Task: estimate the HSE06 result for BaFe2F8 (space group No. 5).
Answer: calculated width of the largest electronic gap close to E_F 5.251 eV, calculated gap between the highest occupied and lowest unoccupied levels 5.251 eV and maximum local spin moment 4.218 Bohr magnetons

Q: What does PET-MAD-S 1.6 (machine-learned potential) give for trititanium aluminide (space group No. 139)?
A: The enthalpy of formation is -0.24 eV/atom.
When Ti3Al (P63/mmc) is measured, the formation enthalpy is -0.26 eV/atom.